Compound; Space group; System; Theory; Remark; Result; expt.
monoclinic CdAsO2Cl; #11; with the lattice vectors of CdSbO2Cl; PBE0; -; calculated minimum vertical band gap 4.189 eV; -
LiZrRuP; F-43m; -; r2SCAN; -; cell volume per atom 14.1 A^3/atom; -
Ti3NbAl2Ru6; C2/m; -; r2SCAN; -; "density of states within about 0.4 eV of the Fermi energy 0.344 states/eV per atom; ω_max(Γ) of the simulation cell 335.5 cm^-1; E_mix (ref. TiNbRu2 and TiAlRu2, both P4/mmm) -77.33 meV/atom"; -
monoclinic ZnSr2Si3; #8; with the lattice vectors of Sr2ZnAl3; HSE03; -; calculated VBM–CBM gap 0.00 eV; -
Sr2AgAuNi2Si4; C222; -; r2SCAN; -; E_f -0.41 eV per atom; -
tetragonal PtAg2SrGe; #107; -; LDA (VWN); -; density of states within about 0.2 eV of the Fermi energy 0.475 states/eV per atom; -
tetragonal Mo2TiN; #129; -; PET-OMAD-S (machine-learned potential); -; "G_VRH 112.7 GPa; Hill Young's modulus E_H 294.3 GPa; elastic constant C11 388.6 GPa; elastic constant C12 149.4 GPa; elastic constant C13 185.6 GPa; elastic constant C33 474.3 GPa"; -
Na3TaSe4; I-42m; -; HISS; -; average electron effective mass 0.95 m₀; -
famatinite Cu3SbS4; #121; under uniaxial strain of -2% in the [100] direction; rev-vdW-DF2; -; density of states within about 0.2 eV of the Fermi energy 0.193 states/eV per atom; -
orthorhombic zinc orthosilicate; #65; -; r2SCAN; doubtful; reciprocal of the direction-averaged inverse hole effective mass 1.187 m₀; -
Ba3Y2S6; I4/mmm; -; r2SCAN; -; cell volume per atom 30.5 A^3/atom; -
orthorhombic Cu2BaSi; #59; with the lattice vectors of BaNi2Si; PBEsol; -; density of states within about 0.2 eV of the Fermi energy 0.456 states/eV per atom; -
VGe3S8; Immm; -; HSE06; "not the ground state; doubtful: the cell and its end members may not have kept one structure"; E_mix (ref. VS2 and GeS2, both P42/mnm) 0.424 meV/atom; -
rhombohedral NiGeSb; #166; -; HISS+SOC; -; calculated VBM–CBM gap 0.00 eV; -
orthorhombic Pd3Nb; #69; -; r2SCAN+rVV10; -; density of states within about 0.4 eV of the Fermi energy 0.474 states/eV per atom; -
orthorhombic Nb3AsP2; #43; -; r2SCAN; -; "cell parameter a 4.780 Å; unit cell dimension b 14.34 Å; c-axis lattice parameter 11.56 Å; ρ 6.969 g/cc; mean nearest-neighbour distance 2.554 Å; mean Nb–neighbor distance (6 nearest neighbors) 2.572 Å"; -
rhombohedral ordered Hg0.4Zn0.6S0.4Se0.6; #160; -; PET-OMat-S (machine-learned potential); -; "elastic constant C44 19.77 GPa; ν_VRH 0.319; longitudinal acoustic velocity (polycrystalline average) 3.685 km s⁻¹; transverse acoustic velocity v_T in polycrystalline form 1.901 km s⁻¹; θ_D^el 217.0 K"; -
monoclinic LaPbO2F; #11; -; r2SCAN; -; calculated VBM–CBM gap 3.09 eV; -
rhombohedral MgSrS2O8; #148; -; HISS; -; calculated VBM–CBM gap 9.44 eV; -
In2Si2O7; C2/m; +1% uniaxial strain along [001]; PET-MAD-S 1.6 (machine-learned potential); -; cell volume per atom 12.0 A^3/atom; unstrained In2Si2O7 (C2/m): volume = 11.89 Å³/atom (300 K, diffraction)
tetragonal InHg2AgTe4; #121; -; r2SCAN; -; cell volume per atom 34.8 A^3/atom; -
TiV2RuN2; Imm2; -; MS-PBEl; -; calculated VBM–CBM gap 0.00 eV; -
Ga4AsPSb2; I-4; +1.5% uniaxial strain along [100], other dimensions held; PBEsol; without LO-TO splitting; highest optical phonon frequency at Γ 332 cm^-1; -
tetragonal GaZnRu4Sc2; #123; -; MACE-MPA-0 (machine-learned potential); -; E_f -0.29 eV per atom; -
Y2TaVO8; I-4m2; -; WC; doubtful: it includes the strain energy of another functional's geometry; E_mix (ref. YVO4 and YTaO4, both I41/amd) 2.122 meV/atom; -
orthorhombic ZnBeSeTe; #25; under uniaxial strain of +1.2% in the [001] direction; PBEsol; without LO-TO splitting; highest optical phonon frequency at Γ 489 cm^-1; -
rhombohedral HfSrP2; #166; -; HSE06; -; calculated VBM–CBM gap 0.00 eV; -
Sn5S2Se3; I4/mmm; -; r2SCAN; -; "ρ 5.685 g/cc; mean nearest-neighbour distance 2.912 Å; cell parameter a 4.198 Å; c-axis lattice parameter 29.65 Å; average distance from the Sn site to its 6 nearest neighbors 2.968 Å"; -
cubic ordered NaTa0.75Nb0.25O3; #229; -; vdW-DF2; doubtful; reciprocal of the direction-averaged inverse hole effective mass 1.743 m₀; -
Li2AlIrO4; P2/m; +1% biaxial strain in the (100) plane; MACE-MPA-0 (machine-learned potential); -; "energy relative to the unstrained structure 2.056 meV/atom; avg. in-plane stress (+ = tension) 3.573 GPa"; -
cubic La2MgSr; #225; -; PBEsol; -; E_f 0.12 eV per atom; -
Cs2SnCl3I; I4mm; -; r2SCAN+D3(BJ); doubtful: it includes the strain energy of another functional's geometry; E_f -1.78 eV per atom; -